Calculated properties

SevenNet-l3i5 (machine-learned potential) run on (010)-oriented Ca2AuGa surface [Amm2, #38], 6.1 Å film finished: γ_surf = 0.54 J m-2
r²SCAN run on SnGeSi [I-4m2, #119], neutral Si vacancy (V_Si) (next to 4 Ge), 30-atom cell finished: avg. 1NN radial relaxation around the defect (+ outward, − inward) = -0.269 angstrom, maximum atomic displacement in the host lattice = 0.309 angstrom
r²SCAN run on Y2CuS2Te2O14 [P-1, #2] (remark: doubtful) finished: electron band mass = 4.50 m0
GGA-PBEsol run on LaCoPO [P4/nmm, #129] finished: magnetic moment per atom = 0.14 Bohr magnetons per atom; vs observed: saturation moment per atom 0.075 μB (1111-type tetragonal, powder, 5 K, SQUID dc magnetization)
HSE06 run on (100)-oriented marcasite-type NiSe2 surface, 7.3 Å film finished: electronic density of states near the Fermi level (within about 0.2 eV) = 0.662 states/eV per atom
SCAN run on Mo2Sb3 [C2/m, #12] finished: calculated bandgap energy = 0.00 eV
HISS run on LaPdGeN [P4/nmm], (100) surface, 7.9 Å film finished: electronic density of states near the Fermi level (within about 0.2 eV) = 0.345 states/eV per atom
r²SCAN run on CaPtAl [P4/nmm, #129], Sr substitutional on Ca (Sr_Ca), 1 in 8 finished: electronic density of states near the Fermi level (within about 0.4 eV) = 0.491 states/eV per atom
r2SCAN+SOC run on Mo3Al2C [P4132, #213], vanadium substitutional on Mo, 1 in 12 finished: electronic density of states near the Fermi level (within about 0.4 eV) = 0.609 states/eV per atom
PET-OMat-S (machine-learned potential) run on TiCr3Te8 [R-3m, #166] (remark: doubtful: it includes the strain energy of another functional's geometry) finished: enthalpy of formation = -0.31 eV/atom
r²SCAN run on Nb8Ni [I4/mmm], (100) surface, 4.8 Å film finished: ⟨d_NN⟩ = 2.680 angstrom, z_max − z_min of the slab's atomic positions = 2.822 angstrom, shortest interatomic distance d_min = 2.632 angstrom
r2SCAN+SOC run on Y2Sc4AlN7 [R-3m, #166], neutral Li at an interstitial site (Li_i), 42-atom cell, from the pure elements finished: ΔE_f = 2.05 eV